{"compound": "ScPb2AsO6", "space_group": "Imm2", "method": "RPBE", "calculated smallest direct gap [eV]": 2.577}
{"compound": "dicesium trisulfide (Cs2S3)", "space_group": "Cmc21", "system": "under biaxial strain of -1% in the (010) plane", "method": "LDA", "calculated smallest direct gap [eV]": 1.292}
{"compound": "Ga5AlP6", "space_group": "P3m1", "system": "+6.75% shear strain between [0001] and [1-100]", "method": "GW (G0W0 from PBE)", "calculated smallest direct gap [eV]": 2.330}
{"compound": "ordered ZnS0.5Te0.5", "space_group": "P63mc", "method": "HSE", "calculated smallest direct gap [eV]": 1.292}
{"compound": "ordered Sn0.125Si0.875C", "space_group": "R3m", "system": "under uniaxial strain of -1% in the [0001] direction", "method": "GFN1-xTB (tight binding)", "calculated smallest direct gap [eV]": 2.366}
{"compound": "Al3PAs2", "space_group": "P3m1", "method": "GW (G0W0 from LDA)", "calculated smallest direct gap [eV]": 2.596}
{"compound": "Bi2Te2Se", "system": "2D slab, both in-plane lattice constants changed by +1.5%", "method": "LDA", "calculated smallest direct gap [eV]": 1.106}
{"compound": "HfO2", "space_group": "P42/nmc", "system": "+2% biaxial strain in the (001) plane, other dimensions held", "experiment": "unstrained HfO2 (monoclinic, P21/c): smallest direct gap = 5.61 eV (powder, 300 K, diffuse reflectance)", "method": "HSE06@PBE", "calculated smallest direct gap [eV]": 6.309}
{"compound": "rutile-type calcium dichloride", "experiment": "CaCl2 (Pnnm): band gap = 10.5 eV (single crystal, XPS and quantum yield)", "method": "rSCAN", "calculated smallest direct gap [eV]": 5.865}
{"compound": "trisodium orthovanadate (Na3VO4)", "space_group": "I-42m", "system": "under biaxial strain of +1.6% in the (001) plane", "method": "r²SCAN0", "calculated smallest direct gap [eV]": 6.704}
{"compound": "cubic barium metatitanate", "experiment": "band gap = 3.41 eV (thermal gap from high-temperature equilibrium conductivity (above 600 C), conductivity minimum vs PO2)", "method": "rSCAN", "calculated smallest direct gap [eV]": 2.272}
{"compound": "InB3As4", "space_group": "P-43m", "method": "HSE", "calculated smallest direct gap [eV]": 0.478}
{"compound": "LaYScAlO6", "space_group": "I-4", "method": "GGA-PBE", "calculated smallest direct gap [eV]": 3.591}
{"compound": "TiO2-II", "space_group": "Pbcn", "system": "-1.5% biaxial strain in the (001) plane, other dimensions held", "experiment": "unstrained TiO2 (anatase, I41/amd): smallest direct gap = 3.5 eV", "method": "GGA-PBE", "calculated smallest direct gap [eV]": 2.738}
{"compound": "ScBiSb2Se2Te4", "system": "2D slab, uniaxially strained by +3% along a shortest lattice vector", "method": "HSE", "calculated smallest direct gap [eV]": 1.579}
{"compound": "scandium orthotantalate (ScTaO4)", "space_group": "Pmn21", "method": "HSE03", "calculated smallest direct gap [eV]": 5.570}
{"compound": "rutile MgF2", "space_group": "P42/mnm", "system": "-3.6% biaxial strain in the (001) plane, other dimensions held", "experiment": "unstrained MgF2 (P42/mnm): band gap = 12.4 eV (reflectance)", "method": "r²SCAN+D3(BJ)", "calculated smallest direct gap [eV]": 8.628}
{"compound": "Ruddlesden-Popper Sr2ZrO4", "space_group": "I4/mmm", "method": "GGA-PBEsol", "calculated smallest direct gap [eV]": 3.268}
{"compound": "β-quartz silicon(IV) oxide", "system": "under biaxial strain of -1.5% in the (10-10) plane", "experiment": "unstrained SiO2 (P42/mnm): optical gap = 8.75 eV (single crystal, 290 K, optical absorption threshold)", "method": "HSE06@PBE", "calculated smallest direct gap [eV]": 7.711}
{"compound": "cadmium dichloride (CdCl2)", "space_group": "Pnnm", "experiment": "CdCl2 (R-3m): band gap = 6.4 eV (single crystal, near-normal-incidence reflectance)", "method": "GGA-PBEsol", "calculated smallest direct gap [eV]": 2.744}
{"compound": "ordered Ge0.75Si0.25", "space_group": "P-6m2", "system": "under uniaxial strain of -1% in the [0001] direction", "method": "HSE", "calculated smallest direct gap [eV]": 0.814}
{"compound": "Na2CO3", "space_group": "C2/m", "system": "-1.5% biaxial strain in the (001) plane", "method": "HSE06@PBE", "calculated smallest direct gap [eV]": 6.085}
{"compound": "LiBiGe2O6", "space_group": "P4/mmm", "method": "GGA-PBE", "calculated smallest direct gap [eV]": 1.685}
{"compound": "BaGe6N8", "space_group": "Imm2", "method": "r²SCAN", "calculated smallest direct gap [eV]": 3.729}
{"compound": "GeSc2Te4", "space_group": "I-4m2", "method": "GGA-PBE", "remark": "doubtful: the gap is so narrow that the bands may be crossed or inverted", "calculated smallest direct gap [eV]": 0.141}
{"compound": "Cu2InGaO4", "space_group": "P-3m1", "system": "+1.5% uniaxial strain along [0001], other dimensions held", "method": "HSE06+D3(BJ)", "calculated smallest direct gap [eV]": 2.867}
{"compound": "Lu2ScInN4", "space_group": "I-4m2", "method": "GGA-PBE", "calculated smallest direct gap [eV]": 0.612}
{"compound": "Ag2HgI4", "space_group": "I-4", "experiment": "Ag2HgI4 (I-4): band gap = 2.45 eV (nanostructure, diffuse reflectance)", "method": "HSE06@PBE", "calculated smallest direct gap [eV]": 2.167}
{"compound": "Sb3BiSe2Te4", "system": "2D slab", "method": "HSE06@PBE", "calculated smallest direct gap [eV]": 1.332}
{"compound": "AlBN2", "space_group": "Cm", "system": "under biaxial strain of -1.6% in the (100) plane", "method": "GW (G0W0 from PBE)", "calculated smallest direct gap [eV]": 5.198}
{"compound": "alpha-LiAlO2", "space_group": "R-3m", "system": "+1% biaxial strain in the (11-20) plane, other dimensions held", "method": "GGA-PBE", "calculated smallest direct gap [eV]": 6.725}
{"compound": "Sc2InN3", "space_group": "Immm", "system": "under uniaxial strain of -2.4% in the [100] direction", "method": "HSE", "calculated smallest direct gap [eV]": 2.820}